Computed values

formula & space group & system & method & result & expt. \\
\hline
CuAu-I AlGaAs$_{2}$ & - & at 4 GPa & DFT-r2SCAN & calculated smallest direct gap 1.725 eV & - \\
V$_{2}$CaO$_{5}$ & Pmmn, #59 & - & B3PW91 & calculated smallest direct gap 3.321 eV; largest spin moment on one atom 0.985 μB & - \\
half-Heusler RhHfSb & - & - & DD-PBE0 & calculated smallest direct gap 1.920 eV & - \\
HgBeS$_{2}$ & P$\bar{4}$m2, #115 & -2.25% uniaxial strain along [001] & DFT-HSE06 & calculated smallest direct gap 2.057 eV & - \\
Mg$_{5}$SSe$_{4}$ & I4/mmm, #139 & -1.5% biaxial strain in the (001) plane & GW (G0W0 from r2SCAN) & calculated smallest direct gap 3.712 eV & - \\
alpha′-gallium(III) sulfide & Cc, #9 & -1.5% uniaxial strain along [010], other dimensions held & DFT-r2SCAN & calculated smallest direct gap 2.348 eV & unstrained Ga2S3 (monoclinic, Cc): band gap = 3.05 eV (single crystal, 300 K, thermoreflectance) \\
PtSnS$_{2}$Se$_{2}$ & C2/m, #12 & - & DFT-HSE06 & calculated smallest direct gap 1.662 eV & - \\
SnSi$_{2}$Ge$_{3}$ & I$\bar{4}$m2, #119 & +2% uniaxial strain along [001] & DFT-HSE06 & calculated smallest direct gap 0.857 eV & - \\